DFT results

Ba<sub>3</sub>Zn<sub>3</sub>SbAs<sub>2</sub>H<sub>3</sub> [No. 146] by r2SCAN meta-GGA (remark: without LO-TO splitting) → highest optical phonon frequency at Γ 1207 1/cm
beryllium zinc sulfide BeZn<sub>2</sub>S<sub>3</sub> [No. 44] by vdW-DF3-opt2 (remark: without LO-TO splitting) → highest optical phonon frequency at Γ 539 1/cm
VNi<sub>6</sub>Cd intermetallic [No. 123] by r2SCAN+rVV10 → enthalpy of formation -0.07 eV/atom
RbAcSeTe [No. 160] by DFT (PBEsol) → bulk modulus 28 GPa
ScSbNi<sub>2</sub>O<sub>6</sub> [No. 146], -1.5% biaxial strain in the (11-20) plane by HSE06 hybrid DFT (remark: not the ground state) → a-axis lattice constant 5.126 angstrom, c 13.82 angstrom, ρ 5.939 g cm⁻³, average distance from each atom to its closest neighbor 1.991 angstrom, distance from nickel to the closest atom in its first coordination shell 2.018 angstrom, d<sub>max</sub> from Ni to its first coordination shell 2.143 angstrom [observed: unstrained ScSbNi2O6 (R3): a = 5.164, c = 14.001 Å (100 K, neutron powder diffraction)]
Fe2Co4NiPtB4 [Amm2] by DFT-LDA → electronic DOS in a window of about ±0.4 eV centered on the Fermi energy 0.974 states/eV per atom, spin polarization near the Fermi level -45.50 %, maximum site-projected spin moment 2.105 μ_B
Y<sub>2</sub>Cu<sub>2</sub>Sn intermetallic [No. 65] by PET-OMat-S (machine-learned potential) → softest optical mode frequency at q = 0 (negative if unstable) 82.35 1/cm
C15 TaV<sub>2</sub> [No. 227] by HISS → atomic volume 14.6 Å^3/atom [observed: volume 15.29 Å³/atom (diffraction)]
CdZnHg2STe3 [Amm2] by LDA+U → atomic volume 29.3 Å^3/atom
tin silicide SnSi<sub>3</sub> [No. 115], +3% uniaxial strain along [100], other dimensions held by evGW0@r2SCAN → calculated minimum vertical band gap 0.744 eV
ZrPd<sub>2</sub> intermetallic [No. 70] by DFT-LDA → atomic volume 16.3 Å^3/atom
copper chromium oxide CuCrO<sub>2</sub> [No. 63], -3% uniaxial strain along [100] by optPBE-vdW → atomic volume 10.9 Å^3/atom [observed: unstrained CuCrO2 (R-3m): volume 10.91 Å³/atom (diffraction)]